Computed values

Crystal	Space group	System	measured	Functional	Volume [Å³/atom]
CsIO6Sr2	No. 148	-	-	r2SCAN meta-GGA	17.9
Ga3LaSc2	No. 123	-	-	PET-OMAD-S (machine-learned potential)	20.3
Ag2ZrCl6	R-3	-1% biaxial strain in the (0001) plane	-	DFT-LDA	22.2
SnV	No. 139	-	-	PET-OMat-S (machine-learned potential)	19.5
MgS6Ta2	No. 12	-	-	r2SCAN meta-GGA	25.9
SrAg5	P6/mmm	-	volume 21.29 Å³/atom (diffraction)	vdW-DF2	24.5
AlGa2PAs2	I-4m2	+1% uniaxial strain along [100]	-	DFT-LDA	21.5
LaPdSi	No. 109	uniaxial [110] strain of +0.75%	-	HSE06 hybrid DFT	22.4
Cs3RbNa2Sb2	P3m1	-	-	DFT (PBEsol)	42.9
Ag2S2SnTe	No. 36	-	-	r2SCANh	27.3
Ag4Al	Cmmm	-	-	r2SCAN meta-GGA	18.3
wurtzite-derived Mg2N3P	-	-1% (100) biaxial strain	unstrained Mg2N3P (Cmc21): volume 10.87 Å³/atom (diffraction)	DFT (PBEsol)	10.7
RhIr2	I4/mmm	-	-	HSEsol	13.5
CdCu2Se2SiTe2	No. 5	-	-	HSE06 hybrid DFT	25.4
Fe4Sn3	No. 139	-	-	DFT (PBEsol)	16.2
Al3AuRu2	No. 123	-	-	r2SCAN meta-GGA	14.0